Calculated properties

[DFT-PBEsol] rhombohedral BaTiO3 (R3m), -3% biaxial strain in the (0001) plane: average ε∞ = 6.339, n_avg (long-wavelength limit, mean over directions) = 2.518, refractive index difference ne − no = -0.026 [expt.: unstrained BaTiO3 (P4mm): electronic permittivity 5.76 (square of refractive index); unstrained BaTiO3 (phase not stated): refractive index 2.4 (single crystal, at 589 nm, described as isotropic); unstrained BaTiO3 (tetragonal, P4mm): size of the birefringence 0.055 (single crystal, at 589 nm, 298 K)]
[DFT-PBEsol] NbFeZn2 (P4/mmm): density of states within about 0.2 eV of the Fermi energy = 0.551 states/eV per atom, avg. Fermi velocity vF = 4.144 10⁵ m/s, spin polarization P close to the Fermi level = -16.81 %, max. atomic spin moment ms = 2.444 μ_B
[PET-MAD-S 1.6+D3(BJ) (machine-learned potential)] rhombohedral indium monoselenide (remark: without LO-TO splitting): highest Γ-point phonon frequency = 233 cm^-1 [expt.: highest zone-centre phonon 227 cm⁻¹ (gamma (layered), Raman)]
[SevenNet-0+D3(BJ) (machine-learned potential)] trigonal Te (P3121), +1.5% biaxial strain in the (10-10) plane, other dimensions held (remark: doubtful; without LO-TO splitting): highest Γ-point phonon frequency = 105 cm^-1 [expt.: unstrained Te (P3121): highest zone-centre phonon 141.2 cm⁻¹ (powder, Raman)]
[DFT-r2SCAN] manganese titanate-II, +3% biaxial strain in the (0001) plane: a-axis lattice constant = 5.330 angstrom, cell length c = 13.45 angstrom, ρ = 4.540 g/cm³, mean nearest-neighbour distance = 1.936 angstrom, minimum first-shell distance around Ti = 1.883 angstrom, distance from Ti to its farthest first-shell neighbor = 1.883 angstrom [expt.: unstrained MnTiO3 (LiNbO3 structure (MnTiO3-II), R3c): density 4.68 g/cm³; unstrained MnTiO3 (R3c): a = 5.205, c = 13.7 Å]
[MACE-MPA-0+D3(BJ) (machine-learned potential)] WMoS2Se2 (P-6m2), -4.5% biaxial strain in the (0001) plane: volume = 18.0 Å³ per atom
[DFT-PBE] HfRuTiN3 (P3m1): bulk resistivity × MFP, c direction = 9.890 10⁻¹⁶ Ω m²
[DFT-PBEsol] SnHfSi2O8 (Pm), Pm order with 44% unlike pairs (remark: doubtful: a label or description may not fit the structure that was computed): relative energy vs. the Pm ordering with 22% heteroatomic pairs = 0.001 meV per atom
[DFT-PBEsol] GeSiSb2O (Cc), -1% uniaxial strain along [001]: volume = 23.2 Å³ per atom
[DFT (LDA)] NbPt2Se6 (C2/m) (remark: doubtful: it includes the strain energy of another functional's geometry): formation energy per atom = -0.43 eV/atom
[DFT-HSE06] Cr2BiBr2I (Pmm2): computed electronic band gap = 0.00 eV
[DFT-PBE] ordered PbZr0.5Ti0.5O3 (Pmm2) (remark: without LO-TO splitting): highest Γ-point phonon frequency = 718 cm^-1
[RPBE] Li6NCl3 (I4/m): computed electronic band gap = 2.60 eV
[SevenNet-l3i5 (machine-learned potential)] TiSi3O8 (P2/m): volume = 8.7 Å³ per atom
[PBE0] CaMgAsI (Pmm2), +1.5% biaxial strain in the (001) plane: computed electronic band gap = 2.52 eV
[DFT-PBEsol] BaSrZr2O6 (P4/mmm): formation energy per atom = -3.36 eV/atom